Calculated properties

With BEEF-vdW, we obtain for SrCa3Rh in #221 an electronic density of states near the Fermi level (within about 0.2 eV) of 0.888 states/eV per atom, a G_VRH of 14.73 GPa, a polycrystalline Young's modulus (Hill) of 36.92 GPa, a C11 of 50.29 GPa, a C12 of 12.24 GPa and a C44 of 12.40 GPa. Calculations on CaGa2SiN4 in I-42m with PBEsol yield a static dielectric constant of 11.9. With r2SCAN, we obtain for ordered GaAs0.5Sb0.5 in #156 a lowest zone-centre optic mode frequency (negative when imaginary) of 40.24 cm^-1. With HSE06, we obtain for In2Al2P3As in R3m a calculated bandgap of 1.61 eV. With r2SCAN, we obtain for B4N2PAs in #160 (uniaxial [11-20] strain of +2.4%) (remark: without LO-TO splitting) a highest Γ-point phonon frequency of 1095 cm^-1. With SevenNet-0 (machine-learned potential), we obtain for Fe6ZnGe in #123 (+0.8% equibiaxial strain in (001)) a lowest zone-centre optic mode frequency (negative when imaginary) of 56.26 cm^-1. With PET-OMAD-S (machine-learned potential), we obtain for TaNbCu3Ag3 in #99 a B_0 of 154 GPa. Calculations on Li2ScGaS4 in I-4 with PBEsol (remark: without LO-TO splitting) yield a highest Γ-point phonon frequency of 363 cm^-1. With vdW-DF3-opt2, we obtain for CsKNaSb in #164 an average volume per atom of 40.3 Å^3/atom. Calculations on Heusler TiCo2Al in Fm-3m (+2% uniaxial strain along [110], other dimensions held) with r2SCAN (remark: without LO-TO splitting) yield a highest Γ-point phonon frequency of 346 cm^-1. Calculations on MgAgCu2 in I-4m2 with rSCAN yield an electronic density of states near the Fermi level (within about 0.2 eV) of 0.284 states/eV per atom and an average Fermi velocity of 12.03 10⁵ m/s. With r2SCAN+SOC, we obtain for TiTa3C2P2 in #156 a calculated bandgap of 0.00 eV. Calculations on V2InN in #166 with PBEsol yield an electronic density of states near the Fermi level (within about 0.2 eV) of 0.893 states/eV per atom, an average Fermi velocity of 3.146 10⁵ m/s, a G_VRH of 68.45 GPa, a polycrystalline Young's modulus (Hill) of 181.0 GPa, a C11 of 281.1 GPa and a C12 of 119.9 GPa. Calculations on MgGa2 in R32 with PBEsol yield an average volume per atom of 18.4 Å^3/atom. Experimentally, MgGa2 (P63/mmc) has a volume of 19.01 Å³/atom (diffraction). With GW (G0W0@r2SCAN), we obtain for Ga2SeTe2 in #9 a calculated bandgap of 2.24 eV. In the lab, Ga2SeTe2 (defect zincblende, vacancies without long-range order, F-43m) shows a band gap of 1.27 eV (optical transmission and reflectance). Calculations on CdZnS2 in R3m with PBEsol yield a calculated bandgap of 1.24 eV. Calculations on RbAgCl2 in #129 with PET-OMat-S (machine-learned potential) yield a lowest zone-centre optic mode frequency (negative when imaginary) of 28.81 cm^-1. With rVV10, we obtain for ordered Sn2Se0.5S2.5 in #6 an average volume per atom of 24.6 Å^3/atom. With PBEsol, we obtain for Ru2PtAl3 in #65 a B_0 of 218 GPa. With PBEsol+SOC, we obtain for SnVTe4 in #187 a magnetic moment of 0.16 μ_B/atom. Calculations on YCuSnS3 in #11 with HSE06 yield an average volume per atom of 22.1 Å^3/atom. Calculations on VNbP2 in P-3m1 with HSE06 yield a heat of formation of -1.01 eV/atom. Calculations on Mg2PbGePAs3 in P1 with PBEsol yield a hole effective mass m_h* harmonically averaged over directions of 0.135 m_0, a G_VRH of 21.99 GPa, a polycrystalline Young's modulus (Hill) of 57.92 GPa, a Poisson's ratio (Voigt–Reuss–Hill average) of 0.317 and a longitudinal acoustic velocity (polycrystalline average) of 4.196 km/s. With HSE06, we obtain for Au5ZnAl2 in #65 a calculated bandgap of 0.00 eV.